Calculations on CaCd2 (P6/mmm, #191) with rev-vdW-DF2 yield a DOS within ~0.4 eV of EF of 0.570 states/eV per atom.
Calculations on Co2RhNiP2 (P-62m) with DFT-r2SCAN (remark: doubtful) yield a DOS within ~0.4 eV of EF of 0.594 states/eV per atom and a spin polarization near EF of -59.86 %.
Calculations on Pt2Se3Te (P-3m1, #164) (biaxially strained by +1% in the (0001) plane) with r2SCAN+D3(BJ) yield a DOS within ~0.4 eV of EF of 0.274 states/eV per atom, a total energy per atom referenced to zero strain of 2.667 meV/atom and an avg. in-plane stress (+ = tension) of 1.817 GPa.
With DFT-PBE, we obtain for Ta3Mo3C4 (P3m1) (+1.6% biaxial strain in the (0001) plane) a DOS within ~0.4 eV of EF of 0.478 states/eV per atom, a total energy per atom referenced to zero strain of 9.292 meV/atom and an avg. in-plane stress (+ = tension) of 7.776 GPa.
Calculations on Pt8Ge3Si5 (Pm) (+0.5% biaxial strain in the (001) plane) with DFT-PBE yield a DOS within ~0.4 eV of EF of 0.250 states/eV per atom.
With DFT (LDA), we obtain for TiVCo2Si2 (Pmn21, #31) (biaxially strained by +1.5% in the (001) plane) a DOS within ~0.4 eV of EF of 0.841 states/eV per atom.
Calculations on WCr3O8 (Pm, #6) with DFT-r2SCAN yield a DOS within ~0.4 eV of EF of 0.278 states/eV per atom, a spin polarization near EF of 75.12 % and a largest local magnetic moment (spin contribution) of 2.236 μ_B.
Calculations on Zn6O4SeS (P-3m1, #164) with WC yield a DOS within ~0.4 eV of EF of 0.098 states/eV per atom.
With PBE+D3(BJ), we obtain for ScB7N8 (P-6m2, #187) (same cell size and shape as AlB7N8) a DOS within ~0.4 eV of EF of 0.074 states/eV per atom.
Calculations on Mn5B2Si (I4/mcm, #140) with DFT-PBEsol yield a DOS within ~0.4 eV of EF of 0.902 states/eV per atom, a spin polarization near EF of 18.67 % and a largest local magnetic moment (spin contribution) of 1.365 μ_B.
With DFT-r2SCAN, we obtain for Pd2Ni3 (Immm, #71) (FM spin arrangement) a DOS within ~0.4 eV of EF of 1.252 states/eV per atom, a spin polarization near EF of -76.73 % and a largest local magnetic moment (spin contribution) of 0.901 μ_B.
With DFT-PBEsol, we obtain for TiFe6Ge6 (P6/mmm, #191) a DOS within ~0.4 eV of EF of 0.939 states/eV per atom, a spin polarization near EF of -20.77 % and a largest local magnetic moment (spin contribution) of 1.767 μ_B. Measurements on it find an ordered moment of 1.68 μB (for Fe, 2 K, powder neutron diffraction).
Calculations on Pt2Ge (Pnma, #62) with DFT-PBE yield a DOS within ~0.4 eV of EF of 0.254 states/eV per atom.
Calculations on Cd2ZnO3 (P-6m2, #187) with DFT-r2SCAN yield a DOS within ~0.4 eV of EF of 0.128 states/eV per atom.
With DFT-PBEsol, we obtain for Ag11CuSn4 (Amm2, #38) (biaxially strained by +2.4% in the (001) plane) a DOS within ~0.4 eV of EF of 0.266 states/eV per atom, a total energy per atom referenced to zero strain of 6.524 meV/atom and an avg. in-plane stress (+ = tension) of 2.401 GPa.
With GFN1-xTB (tight binding), we obtain for tungsten(VI) sulfide (P6/mmm, #191) a DOS within ~0.4 eV of EF of 0.305 states/eV per atom.
Calculations on PdMn (P4/mmm, #123) with DFT-PBE (remark: doubtful: the run may have ended in a false, metastable or unconverged electronic or spin state) yield a DOS within ~0.4 eV of EF of 0.462 states/eV per atom and a largest local magnetic moment (spin contribution) of 4.212 μ_B. Experimentally, PdMn (CuAuI type, P4/mmm) has an ordered moment of 4.4 μB (for Mn, 298 K, neutron diffraction).
With PW91, we obtain for CaCl2-type vanadium(IV) oxide a DOS within ~0.4 eV of EF of 0.523 states/eV per atom, a spin polarization near EF of 80.05 % and a largest local magnetic moment (spin contribution) of 1.007 μ_B.
With DFT-PBE, we obtain for Pt2MnSe3 (P-3m1, #164) (same cell size and shape as Pt2HgSe3) a DOS within ~0.4 eV of EF of 0.322 states/eV per atom, a spin polarization near EF of -43.05 % and a largest local magnetic moment (spin contribution) of 4.568 μ_B.
With DFT-PBEsol, we obtain for TiVW2N2 (C2221, #20) a DOS within ~0.4 eV of EF of 0.441 states/eV per atom.
With DFT-PBEsol, we obtain for molybdenum(IV) telluride (Pa-3, #205) a DOS within ~0.4 eV of EF of 0.625 states/eV per atom, a spin polarization near EF of -51.00 % and a largest local magnetic moment (spin contribution) of 1.788 μ_B.
With DFT-PBEsol, we obtain for Fe2SnSi (P-6m2, #187) a DOS within ~0.4 eV of EF of 0.862 states/eV per atom, a spin polarization near EF of -49.35 % and a largest local magnetic moment (spin contribution) of 1.399 μ_B.
With DFT-r2SCAN, we obtain for MoVSn2Se8 (P2/m) a DOS within ~0.4 eV of EF of 0.534 states/eV per atom.
With rVV10, we obtain for CrGa4 (Im-3m) a DOS within ~0.4 eV of EF of 0.148 states/eV per atom.